DFT results

PBEsol gives RuCu2Co2 [I4/mmm] a magnetic moment per atom of 0.62 μ_B/atom.
PBE+D3(BJ) gives disilver selenide (Ag2Se) [Fm-3m] an atomic volume of 21.1 A^3/atom. Experimentally, Ag2Se (P212121) has a volume of 19.86 Å³/atom (290 K, diffraction).
r2SCAN predicts that Hf3ZrN4 [Imm2] (uniaxially strained by +1% along [010]) has a length of lattice vector a of 3.141 Å, a lattice constant b of 10.97 Å, a lattice parameter c of 5.442 Å, a theoretical density of 12.09 g/cm3, a ⟨d_NN⟩ of 2.262 Å and a minimum first-shell coordination distance d_min of Hf of 2.255 Å.
PBE gives Ba2InTaO6 [P4/mmm] (remark: doubtful) a hole effective mass (harmonic mean over directions) of 0.658 m₀.
PBE predicts that In2Ga2SiO8 [C2/m] has an electron effective mass m* of 0.25 m₀.
WC predicts that Cs2InBiF6 [Fm-3m] has an electron effective mass m* of 0.42 m₀.
r2SCAN gives ScTlS2 [P6_3/mmc] (ε_biax = +2% in the (10-10) plane) a lowest zone-centre optic mode frequency (negative when imaginary) of 29.45 cm-1, an average high-frequency dielectric constant of 7.776 and a static refractive index n(0) averaged over directions of 2.789.
PET-MAD-S 1.6 (machine-learned potential) gives LuAg [Pm-3m] a longitudinal sound speed in the polycrystalline material of 3.289 km s⁻¹, a transverse wave speed c_T in a polycrystalline solid of 1.686 km s⁻¹ and a θ_D from elastic constants of 201.2 K.